First-principles data

[PBE] tetragonal rutile O2V: volume = 10 Å³ per atom [experimental value: volume 9.77 Å³/atom (diffraction)]
[PET-OMat-S (machine-learned potential)] Cu5Sn2Te7 (space group C2, monoclinic), -3% uniaxial strain parallel to [001]: volume = 29 Å³ per atom
[rVV10] CoH3Sn (space group Cmcm, orthorhombic), at 4 GPa: volume = 10 Å³ per atom
[PBE] CaMn2O4 (space group C2/c, monoclinic): volume = 12 Å³ per atom [experimental value: CaMn2O4 (Pbcm): volume 10.64 Å³/atom (2 K, diffraction)]
[MACE-MPA-0 (machine-learned potential)] cubic BP, (110) biaxial strain, ε = +1.2%: volume = 12 Å³ per atom [experimental value: unstrained BP (F-43m): volume 11.68 Å³/atom (diffraction)]
[r2SCAN] ordered GaAs0.25Sb0.75 (space group Pmm2, orthorhombic): volume = 27 Å³ per atom
[MACE-MPA-0 (machine-learned potential)] HfWSe8 (space group P422): volume = 24 Å³ per atom
[PET-OMat-S (machine-learned potential)] MoNTi (space group F222, orthorhombic): volume = 12 Å³ per atom
[PBEsol] InGaO3 (space group R3c), +0.8% biaxial strain in the (0001) plane: volume = 11 Å³ per atom [experimental value: unstrained InGaO3 (P63/mmc): volume 11.42 Å³/atom (diffraction)]
[PBE] TiTaNi2Si4 (space group P2/m): volume = 14 Å³ per atom
[optB88-vdW] Li2ClBr (space group P3m1): volume = 23 Å³ per atom
[LDA] Au2Ga2Se3Te (space group P3m1, trigonal): volume = 26 Å³ per atom
[r2SCAN] Sr2HfSnO6 (space group I4/m): volume = 13 Å³ per atom
[PET-OMat-S (machine-learned potential)] ordered InAs0.5Sb0.5 (space group P3m1, trigonal): volume = 33 Å³ per atom
[PBE] As2CdSn (space group P3m1, trigonal), at 3 GPa: volume = 28 Å³ per atom
[rigid-ion Morse (force field)] BaCu2O2 (space group I4_1/amd, tetragonal), (100) biaxial strain, ε = -1.5%: volume = 16 Å³ per atom [experimental value: unstrained BaCu2O2 (I41/amd): volume 16.48 Å³/atom (diffraction)]
[r2SCAN] CaBaHf2O6 (space group Amm2): volume = 14 Å³ per atom
[CHGNet 0.3.0 (machine-learned potential)] CNNb2 (space group Pm, monoclinic), (100) biaxial strain, ε = -2%: volume = 11 Å³ per atom
[SevenNet-l3i5 (machine-learned potential)] Mg2N4SiSn (space group C2, monoclinic): volume = 13 Å³ per atom
[WC] osbornite (NTi): volume = 9 Å³ per atom [experimental value: volume 9.51 Å³/atom (diffraction)]
[PET-OMat-S (machine-learned potential)] ordered MgSe0.5Te0.5 (space group R3m, rhombohedral): volume = 31 Å³ per atom
[PBEsol] ScInN2 (space group P4/mmm): volume = 12 Å³ per atom
[PBEsol] rock-salt LaS: volume = 24 Å³ per atom [experimental value: volume 25.08 Å³/atom (diffraction)]
[PBEsol] CaCu5-type LaCu5 (space group P6/mmm): volume = 15 Å³ per atom